First-principles data

Within PBE0@PBE, tetragonal S4 Si1 Sn1 in I-4 (using the SnGeS4 cell parameters) is found to have a theoretical minimum direct band gap of 4.056 eV.
cubic Ag1 Co1 F4 in P213 was studied in PBE+U, where its formation energy from the elements equals -1.60 eV atom⁻¹.
HfZr2TiN4 in Imm2 was studied in DFT (PBE), where its formation energy from the elements equals -1.66 eV atom⁻¹.
Within DFT (r2SCAN), rutile SnO2 (+2% equibiaxial strain in (110)) is found to have a theoretical minimum direct band gap of 1.360 eV. Measurements on unstrained SnO2 (P42/mnm) find a band gap of 3.5 eV (approximate).
Pt2Si3 in P63/mmc (+2% uniaxial strain along [1-100]) was studied in PET-OMat-S (machine-learned potential), where its atomic volume equals 16.4 Å³ per atom.
tetragonal In1 N2 Sc1 in P4/mmm was studied in DFT (PBE), where its theoretical minimum direct band gap equals 0.654 eV.
monoclinic Ge1 Si1 in Cm (at p = 1.5 GPa) was studied in DFT (PBEsol) (remark: without LO-TO splitting), where its highest-frequency Γ mode without LO–TO splitting equals 486 cm-1. In the lab, Si0.5Ge0.5 (diamond-type random alloy, Fd-3m) shows a highest zone-centre phonon of 490 cm⁻¹ (film, 300 K, Raman scattering).
tetragonal Ba6 O2 Sn1 Zr1 in P4/mmm (uniaxially strained by +2% along [001]) was studied in DFT (LDA), where its density of states within about 0.2 eV of the Fermi energy equals 1.161 states/eV per atom, its strain-induced change in total energy equals 1.680 meV per atom and its σ_uniaxial (tensile > 0) equals 0.986 GPa.
Within DFT (LDA), tetragonal Al6 Cu2 Ru1 in I4/mmm (at p = 3 GPa) is found to have a density of states within about 0.2 eV of the Fermi energy of 0.411 states/eV per atom.
Within DFT (PBEsol), rhombohedral Pb1 Ru1 Sb2 in R3m (at p = 4 GPa) is found to have a mass density of 9.651 g cm⁻³, a nearest-neighbor distance averaged over all atoms of 2.740 Å and a mean first-shell distance at the Sb site of 2.660 Å.
Within HSE06@PBE, monoclinic Cd1 Mg3 O6 Zn2 in Pm (uniaxially strained by -2.4% along [010]) is found to have a theoretical minimum direct band gap of 2.744 eV.
orthorhombic perovskite BaTiO3 (+2.4% equibiaxial strain in (100)) was studied in DFT (PBEsol), where its atomic volume equals 13.3 Å³ per atom. In the lab, unstrained BaTiO3 (Amm2) shows a volume of 12.85 Å³/atom (diffraction).